{"formula": "zinc-blende AlAs", "case": "under 6 GPa pressure", "experiment": "AlAs (F-43m) at ambient pressure: electron mass 0.71 m_e (density-of-states, X minimum)", "xc": "LDA", "mean electron mass [electron masses]": 0.30}
{"formula": "A15 V3Sn", "xc": "PET-OMAD-S (machine-learned potential)", "bulk modulus [GPa]": 164}
{"formula": "TaTiC", "sg": "#160", "xc": "r2SCAN", "density of states within about 0.2 eV of the Fermi level [states/eV per atom]": 0.649, "mean Fermi velocity [10⁵ m/s]": 3.779}
{"formula": "MgCuO2", "sg": "R3m", "xc": "PBEsol", "density of states within about 0.2 eV of the Fermi level [states/eV per atom]": 0.747, "mean Fermi velocity [10⁵ m/s]": 1.911}
{"formula": "TiMoSiC", "sg": "#186", "case": "at the lattice parameters of TiMoAlC", "xc": "PBEsol", "density of states within about 0.2 eV of the Fermi level [states/eV per atom]": 0.571}
{"formula": "ScAl2N3", "sg": "#156", "xc": "PET-OMAD-S (machine-learned potential)", "bulk modulus [GPa]": 172}
{"formula": "B1 ScSb", "case": "+1% (110) biaxial strain", "xc": "PBEsol", "density [g/cm³]": 5.597, "mean distance to the nearest neighbour [Å]": 2.905, "shortest distance from Sc to its first shell of neighbours [Å]": 2.905, "longest distance from Sc to its first shell of neighbours [Å]": 2.931, "strain normal to the (110) plane [%]": -0.791}
{"formula": "Ca3PbS4", "sg": "#221", "xc": "PBEsol", "volume [Å³ per atom]": 23.4}
{"formula": "CsCl-type LiHg", "experiment": "formation enthalpy -88 kJ/mol", "xc": "LAK", "energy of formation [eV per atom]": -0.15}
{"formula": "BN", "sg": "P-6m2", "experiment": "BN (F-43m): volume 5.91 Å³/atom (diffraction)", "xc": "r2SCAN+rVV10", "volume [Å³ per atom]": 8.8}
{"formula": "rock-salt SrSe", "xc": "PBEsol on HSE06 bands + SOC", "electron mobility at 300 K (mean over directions) [cm²/(V s)]": 53.02}
{"formula": "rock-salt LaS", "experiment": "volume 25.08 Å³/atom (diffraction)", "xc": "SevenNet-l3i5 (machine-learned potential)", "volume [Å³ per atom]": 25.4}